With RPBE, we obtain for cubic BaSrTi2O6 in Fm-3m an average volume per atom of 13.0 Å³ per atom.
Calculations on tetragonal HfZrSe4 in I-4m2 (uniaxially strained by +1.5% along [001]) with DFT (PBEsol) yield a cell parameter a of 5.266 Å, a c-axis lattice parameter of 11.09 Å, a theoretical density of 6.325 g/cc, a mean nearest-neighbour distance of 2.633 Å, a shortest Zr–neighbor distance in the first coordination shell of 2.637 Å and a largest Zr–ligand distance in the first coordination shell of 2.663 Å.
With PBE+D3(BJ), we obtain for trigonal In3GaSe4 in P3m1 a harmonic average of the effective mass of holes over crystal directions of 0.122 m0.
Calculations on tetragonal ScAlN2 in P4/mmm (+0.8% equibiaxial strain in (100)) with PET-OMAD-S+D3(BJ) (machine-learned potential) yield an average volume per atom of 9.8 Å³ per atom.
With PET-OMat-S (machine-learned potential), we obtain for WP in I41md an incompressibility of 228 GPa.
Calculations on SrFe2ZrO6 in P4/mmm with DFT (PBE) yield an average volume per atom of 10.7 Å³ per atom.
With r2SCAN+rVV10, we obtain for trigonal Ti2VCN2 in P3m1 a theoretical VBM–CBM gap of 0.00 eV.
Calculations on orthorhombic SnGe in F222 (biaxially strained by -3.6% in the (100) plane, cell otherwise fixed) with DFT (PBEsol) yield a DOS within ~0.2 eV of EF of 0.401 states/eV per atom, a ΔE vs. the undeformed cell of 32.81 meV atom⁻¹ and an average in-plane normal stress (+ tensile, − compressive) of -7.030 GPa.
With PET-OMat-S (machine-learned potential), we obtain for tetragonal TaNbRu2 in P4/mmm (+1.5% equibiaxial strain in (100)) an average volume per atom of 16.4 Å³ per atom.
With DFT-LDA, we obtain for orthorhombic Mg3SSeTe in Imm2 an average volume per atom of 26.8 Å³ per atom.
With DFT (PBEsol), we obtain for tetragonal Fe3PtNi in P4mm (+2.4% strain along [001], no Poisson relaxation) a largest single-site spin moment (m_max) of 2.794 Bohr magnetons and a σ_uniaxial (tensile > 0) of 6.098 GPa.
Calculations on monoclinic MgCdZn2Te4 in Pm with PET-OMAD-S (machine-learned potential) yield a softest optical mode frequency at q = 0 (negative if unstable) of 27.77 cm^-1.
With EAM (force field), we obtain for tetragonal Fe5Cu3 in I4/mmm an elastic stiffness c44 of 72.92 GPa, a Poisson's ratio (Hill) of 0.376, a polycrystalline longitudinal sound velocity of 4.473 km/s, a transverse sound velocity vt of the polycrystalline aggregate of 1.995 km/s and a Debye temperature derived from elastic moduli of 293.0 K.
With DFT-LDA, we obtain for orthorhombic Zn7S6Se in Imm2 an E_f of -0.90 eV per atom.
Calculations on MnTiO3 in R3c (+3% biaxial strain in the (0001) plane, other dimensions held) with mBJ yield a theoretical smallest direct gap of 2.021 eV.
With EAM (force field), we obtain for L12 FeNi3 (uniaxially strained by +1% along [001]) an average volume per atom of 10.4 Å³ per atom. As measured, unstrained FeNi3 (Pm-3m) has a volume of 11.14 Å³/atom (diffraction).
Calculations on trigonal MgZn3Se2Te2 in P3m1 with DFT (PBEsol) yield a cell parameter a of 4.180 Å, a c-axis lattice parameter of 27.65 Å, a theoretical density of 5.030 g/cc, a mean nearest-neighbour distance of 2.527 Å, a shortest Te–neighbor distance in the first coordination shell of 2.592 Å and a largest Te–ligand distance in the first coordination shell of 2.788 Å.
With DFT (PBEsol), we obtain for orthorhombic WMo in Cmmm (remark: doubtful: it includes the strain energy of another functional's geometry) a relative energy vs. the Cmme polymorph of -3.35 meV atom⁻¹.
Calculations on tetragonal HfZrO4 in P-4m2 (under +1.12% shear between [110] and [001]) with HSE06@PBE yield a theoretical smallest direct gap of 6.352 eV.
Calculations on Sr2MnCoO6 in P4/mmm with DFT-LDA yield an average volume per atom of 10.4 Å³ per atom.
Calculations on trigonal BeCl2 in P-3m1 with PBE+D3(BJ) yield an average volume per atom of 17.3 Å³ per atom. When BeCl2 (Ibam) is measured, the volume is 22.58 Å³/atom (diffraction).
Calculations on orthorhombic Ta3VO10 in Amm2 (under +3% shear between [001] and [100]) with r2SCAN meta-GGA yield a ΔE vs. the undeformed cell of -0.657 meV atom⁻¹ and a τ_shear of -0.204 GPa.
With DFT (PBEsol), we obtain for 4H-ZnS in P63mc (started as P63mc) a softest optical mode frequency at q = 0 (negative if unstable) of 55.41 cm^-1, an ε∞ (isotropic average) of 6.062, a long-wavelength index of refraction (isotropic average) of 2.462 and a signed birefringence (nε − nω) of 0.013. Experimentally, ZnS (phase not stated) has an electronic permittivity of 5.1 (from n squared) and a refractive index of 2.37 (single value). Experimentally, ZnS (wurtzite, P63mc) has a size of the birefringence of 0.02.
With HSE06@PBE, we obtain for monoclinic CdSiSe3 in Cm (pressure: 1.5 GPa) a theoretical smallest direct gap of 1.144 eV.